DFT results

When CaCO3 (Pnma) at ambient pressure is measured, the highest zone-centre phonon is 1575 cm⁻¹ (298 K, Raman spectroscopy). When vaterite calcium carbonate (Ama2 model) (pressurized to 2.5 GPa) is calculated with PBE (remark: without LO-TO splitting), the highest zone-center phonon is 1531 cm-1. As measured, unstrained BaMnSb2 (I4/mmm) has a volume of 31.22 Å³/atom (diffraction). When BaMnSb2 (I4/mmm) (+1% biaxial strain in the (001) plane) is calculated with PBEsol, the volume is 29.0 Å³/atom. We ran rigid-ion Morse (force field) on CuAlTi2O6 (R3) (ε_biax = +2.4% in the (0001) plane, all other strains zero) and found that its energy relative to the unstrained cell is 15.74 meV/atom and its mean in-plane stress, positive in tension is 10.41 GPa. When Ti2N2O (Cmc21) (-2% biaxial strain in the (100) plane) is calculated with PBE0, the theoretical smallest direct gap is 4.122 eV. When Sr3Ti2HfO9 (P4/mmm) (ε_biax = +1.5% in the (001) plane) is calculated with PBE, the volume is 13.2 Å³/atom. We ran PBE+U on K2LiGdCl6 (Fm-3m) and found that its formation energy is -2.45 eV/atom. We ran PBEsol on ordered Ga0.5Al0.5P (R3m) (ε_biax = +2.4% in the (0001) plane) and found that its lowest optical phonon at the zone centre (negative if imaginary) is 90.28 cm⁻¹. We ran PW91 on EuIn2Si2 (P4mm) (+2.4% uniaxial strain along [001]) (remark: doubtful) and found that its density of states within about 0.2 eV of the Fermi level is 0.120 states/eV per atom and its spin polarisation near the Fermi level is -4.08 %. When BaSrZr2O6 (P4/mmm) (pressurized to 6 GPa) is calculated with LDA, the change in volume is -3.137 %. We ran rev-vdW-DF2 on PtSiCSn (R3m) (on the lattice of PbSiCSn) and found that its mean distance to the nearest neighbour is 2.123 Å and its mean distance from the Pt site to its 7 nearest neighbours is 3.072 Å. We ran r2SCAN on Y3ScCu4 (Im-3m) (ε_biax = -1.5% in the (001) plane) and found that its volume is 19.5 Å³/atom. In the lab, unstrained BN (F-43m) shows a volume of 5.91 Å³/atom (diffraction). We ran GFN1-xTB (tight binding) on boron nitride (P-6m2) (ε_biax = -2.4% in the (0001) plane) and found that its volume is 8.9 Å³/atom. When SnGe3Se3Te (Pm) is calculated with rev-vdW-DF2, the formation energy is -0.22 eV/atom. When LiSbO2 (P4mm) (+1.6% strain applied along the [110] axis) is calculated with vdW-DF-cx (remark: doubtful: it relaxed to a cell whose proportions differ from the given one's by over 8%; without LO-TO splitting), the highest zone-center phonon is 508 cm-1. When VCuI2F (P2/m) (on the lattice of VCuBr2F) is calculated with r2SCAN, the magnetic moment is 0.60 μB/atom. When AgMo7 (Im-3m) is calculated with SevenNet-0 (machine-learned potential), the lowest optical phonon at the zone centre (negative if imaginary) is -73.57 cm⁻¹. When silicon (Cmcm) is calculated with SCC-DFTB (tight binding) (remark: doubtful: it includes the strain energy of another functional's geometry), the energy relative to the Pm-3m structure is 52.33 meV/atom. We ran PBEsol on Cd5Zn2SSe6 (R3m) (+4.5% biaxial strain in the (10-10) plane) (remark: doubtful) and found that its energy relative to the unstrained cell is 26.15 meV/atom. When Zr2HfO6 (P-3m1) (pressurized to 7.5 GPa) is calculated with PBE (remark: without LO-TO splitting), the highest zone-center phonon is 617 cm-1. We ran PBE on Sc2VCo2Si3 (Cmcm) and found that its lattice constant a is 3.901 Å, its lattice constant b is 9.784 Å and its lattice constant c is 12.35 Å. We ran PBE on YLuSi2O7 (C2) and found that its volume is 13.1 Å³/atom. When barium iron niobate (P4/mmm) (P4/mmm site ordering, fraction of unlike pairs = 67%) is calculated with PBEsol, the magnetic moment is 0.43 μB/atom. We ran rSCAN on TiTaRuAl (P4mm) (at the lattice parameters of TiTaRuCo) and found that its density of states within about 0.2 eV of the Fermi level is 0.944 states/eV per atom and its mean Fermi velocity is 1.958 10⁵ m/s. We ran PBEsol on ordered Zr0.5Hf0.5O2 (P21/c) (-2.25% [001] uniaxial strain, lateral dimensions fixed) and found that its mean distance to the nearest neighbour is 2.071 Å, its shortest distance from Hf to its first shell of neighbours is 2.068 Å and its longest distance from Hf to its first shell of neighbours is 2.074 Å. In the lab, ZrN (Fm-3m) shows a bulk modulus of 249 GPa (cubic rocksalt). When cubic zirconium nitride is calculated with r2SCAN, the bulk modulus is 265 GPa. We ran PET-OMAD-S (machine-learned potential) on In2PSb (P3m1) and found that its shear modulus (Hill average) is 20.45 GPa, its Young's modulus (Hill average) is 53.98 GPa, its elastic constant C11 is 78.15 GPa, its elastic constant C12 is 39.46 GPa, its elastic constant C13 is 28.85 GPa and its elastic constant C33 is 99.54 GPa. When AlBN2 (P-4m2) (ε_biax = -2% in the (100) plane) is calculated with HSE06@PBE, the theoretical smallest direct gap is 4.201 eV. We ran r2SCAN on HfZrTi2O8 (Cmm2) (+1% [100] uniaxial strain, lateral dimensions fixed) and found that its lowest optical phonon at the zone centre (negative if imaginary) is -86.99 cm⁻¹. When CeRhCd2In3 (P-4m2) is calculated with LDA, the theoretical band gap is 0.00 eV. We ran MACE-MPA-0 (machine-learned potential) on ordered Mo5Ge1.5Si1.5 (Fmm2) (-1.6% strain applied along the [100] axis) and found that its volume is 14.5 Å³/atom. We ran GFN1-xTB (tight binding) on molybdenum sulfide selenide (P-3m1) (remark: doubtful: it relaxed to a cell whose proportions differ from the given one's by over 8%) and found that its volume is 19.0 Å³/atom. We ran PBE on InGa2P3 (Imm2) and found that its shear modulus (Hill average) is 42.88 GPa, its Young's modulus (Hill average) is 106.8 GPa, its Poisson's ratio (Hill average) is 0.245, its Vickers hardness (empirical estimate) is 6.475 GPa and its longitudinal speed of sound in a polycrystal is 5.463 km/s.